{"formula": "In₈Rh₄Ni₂SrBa", "sg": "P2/m", "xc": "PBEsol", "elastic Debye temperature [K]": 223.5}
{"formula": "AlIn₅P₄Sb₂", "sg": "P3m1", "case": "in the unit cell of In₅AlAs₄Sb₂", "xc": "PBEsol", "elastic constant C44 [GPa]": 23.56, "Poisson's ratio (Hill average)": 0.237, "longitudinal speed of sound in a polycrystal [km/s]": 4.088, "transverse speed of sound in a polycrystal [km/s]": 2.401, "elastic Debye temperature [K]": 257.0}
{"formula": "MnGe4Se5", "sg": "I4", "xc": "HSE06", "remark": "not the ground state", "net moment [μB per atom]": 0.50}
{"formula": "PdNi2Cu2In", "sg": "P3m1", "xc": "r2SCAN", "volume [Å³ per atom]": 13.2}
{"formula": "CdZn₆Te₇ (cadmium zinc telluride)", "sg": "R3m", "xc": "r2SCAN", "mean electron mass [electron masses]": 0.11}
{"formula": "Bi2PS2", "sg": "C2/m", "xc": "PBEsol", "energy of formation [eV per atom]": -0.22}
{"formula": "orthorhombic tin selenide", "sg": "Pnma", "case": "+3.38% shear deformation between [010] and [001]", "observed": "unstrained SnSe (orthorhombic Pnma layered): band gap 0.86 eV (300 K, earlier reports)", "xc": "r2SCANh", "computed band gap [eV]": 1.24}
{"formula": "CS₁₄", "sg": "R3̄m", "xc": "HSE06+BSE", "binding energy of the lowest direct exciton [eV]": 1.798, "energy of the lowest bright exciton [eV]": 2.807}
{"formula": "C₁₈H₁₀Cl₂O₂Se₂", "sg": "P1̄", "xc": "HSE06+D3", "remark": "doubtful", "hole mass (harmonic mean over directions) [m_e]": 5.952}
{"formula": "Ag-Cu-Ni-Bi compound Ag₃Cu₂NiBi₂", "sg": "R3m", "xc": "LDA", "density of states within about 0.2 eV of the Fermi level [states/eV per atom]": 0.310}
{"formula": "Co₃Al₂Si (cobalt aluminum silicide)", "sg": "P4/mmm", "case": "moments aligned ferromagnetically", "xc": "LDA", "remark": "doubtful: it includes the strain energy of another functional's geometry", "energy of formation [eV per atom]": -0.67}
{"formula": "CeK₃P₂S₈", "sg": "P2₁/c", "xc": "LDA", "largest spin moment on one atom [μB]": 0.881}
{"formula": "Ba-Au compound BaAu₂", "sg": "Imma", "case": "in the unit cell of BaHg₂", "xc": "HSE06", "computed band gap [eV]": 0.00}
{"formula": "HfWSiGe₃", "sg": "C2", "xc": "RPA@r2SCAN", "energy of formation [eV per atom]": -0.14}
{"formula": "α-boron oxide", "sg": "P3₁21", "case": "uniaxial strain ∥ [0001]: -1.5%", "observed": "unstrained B2O3 (P3121): volume 9.05 Å³/atom (diffraction)", "xc": "r2SCAN", "volume [Å³ per atom]": 9.0}
{"formula": "ilmenite-type VCuO₃", "sg": "R3̄", "case": "uniaxial strain ∥ [0001]: +1.5%", "xc": "r2SCAN", "lattice constant a [Å]": 4.918, "lattice constant c [Å]": 14.27, "density [g/cm³]": 5.414, "mean distance to the nearest neighbour [Å]": 1.830, "shortest distance from O to its first shell of neighbours [Å]": 1.779, "longest distance from O to its first shell of neighbours [Å]": 2.247}
{"formula": "Ra₄SrTe₅ (radium strontium telluride)", "sg": "R3̄m", "case": "in the unit cell of Ba₄SrTe₅", "xc": "r2SCAN", "mean electron mass [electron masses]": 0.37}
{"formula": "Ta-V-Co compound Ta₃VCo₂", "sg": "Fmm2", "case": "ε = +1.5% along [001], all other strain components zero", "xc": "r2SCAN+SOC", "density of states within about 0.2 eV of the Fermi level [states/eV per atom]": 0.915}
{"formula": "HfPt₂Se₆ (hafnium platinum selenide)", "sg": "C2/m", "xc": "HSE06+D3(BJ)", "computed smallest direct gap [eV]": 1.609}
{"formula": "Mn5B2", "sg": "C2/c", "xc": "PBEsol", "density of states within about 0.4 eV of the Fermi level [states/eV per atom]": 1.090, "spin polarisation near the Fermi level [%]": 8.20, "shear modulus (Hill average) [GPa]": 113.9, "Young's modulus (Hill average) [GPa]": 299.8, "largest spin moment on one atom [μB]": 1.041, "Poisson's ratio (Hill average)": 0.316}
{"formula": "La₂C₂N₄ClF", "sg": "Pm", "xc": "N12", "energy of formation [eV per atom]": -1.47}
{"formula": "IrPt₂AgO₆ (iridium platinum silver oxide)", "sg": "R3", "xc": "MN12-SX", "computed band gap [eV]": 0.84}
{"formula": "C₆F₄I₂", "sg": "P2₁/c", "xc": "DD-r2SCANH", "computed smallest direct gap [eV]": 5.607}
{"formula": "NbB2", "sg": "P63/mmc", "case": "on the lattice of WB2", "observed": "unstrained NbB2 (P6/mmm): Debye temperature 617 K (calorimetric, low temperature, acoustic modes only convention, low-temperature heat capacity)", "xc": "PET-OMAD-S (machine-learned potential)", "elastic constant C44 [GPa]": 245.6, "Poisson's ratio (Hill average)": 0.215, "longitudinal speed of sound in a polycrystal [km/s]": 9.655, "transverse speed of sound in a polycrystal [km/s]": 5.819, "elastic Debye temperature [K]": 918.4}